{"compound": "CaZnAl2", "space_group": "R-3m", "method": "r²SCAN+D3(BJ)+SOC", "volume [Å³/atom]": 21.5}
{"compound": "NiAu8", "space_group": "I4/mmm", "method": "r²SCAN", "volume [Å³/atom]": 16.8}
{"compound": "NiAs-type AlP", "space_group": "P63/mmc", "system": "under an applied pressure of 4 GPa", "method": "HSE", "volume [Å³/atom]": 15.4}
{"compound": "Cs2SrZn2Se2S2", "space_group": "C2/m", "method": "GGA-PBEsol", "volume [Å³/atom]": 28.6}
{"compound": "Pb3Sn3S4Se2", "space_group": "P3m1", "system": "-1% strain applied along the [0001] axis", "method": "N12", "volume [Å³/atom]": 26.0}
{"compound": "ordered Sc0.5In0.5N", "space_group": "R-3m", "system": "under an applied pressure of 9 GPa", "method": "PET-OMAD-S (machine-learned potential)", "volume [Å³/atom]": 11.3}
{"compound": "HfZrZnIn", "space_group": "I4/mmm", "method": "HSE", "volume [Å³/atom]": 20.0}
{"compound": "ZrTiGe", "space_group": "P4/nmm", "method": "HISS", "volume [Å³/atom]": 17.9}
{"compound": "ordered Na0.5Li1.5BeTe2", "space_group": "Cm", "method": "GGA-PBEsol", "volume [Å³/atom]": 22.3}
{"compound": "Mg2AgPtSb2", "space_group": "P-4m2", "method": "LAK", "volume [Å³/atom]": 22.8}
{"compound": "MgGa2Se2STe", "space_group": "P1", "method": "LDA", "volume [Å³/atom]": 25.1}
{"compound": "ordered In0.75Al0.25P", "space_group": "Pm", "method": "r²SCAN", "volume [Å³/atom]": 24.3}
{"compound": "Rb5NaO2Te", "space_group": "P4/mmm", "method": "HISS", "volume [Å³/atom]": 35.2}
{"compound": "Ga2Al2PSb3", "space_group": "R3m", "method": "PET-OMat-S (machine-learned potential)", "volume [Å³/atom]": 27.8}
{"compound": "zinc-blende ZnSe", "space_group": "F-43m", "system": "+1.5% uniaxial strain along [001]", "method": "r²SCAN+D3(BJ)-ATM", "volume [Å³/atom]": 22.5, "experimental value": "unstrained ZnSe (F-43m): volume = 22.76 Å³/atom (diffraction)"}
{"compound": "SrPd2Ga", "space_group": "R-3m", "method": "LDA", "volume [Å³/atom]": 20.6}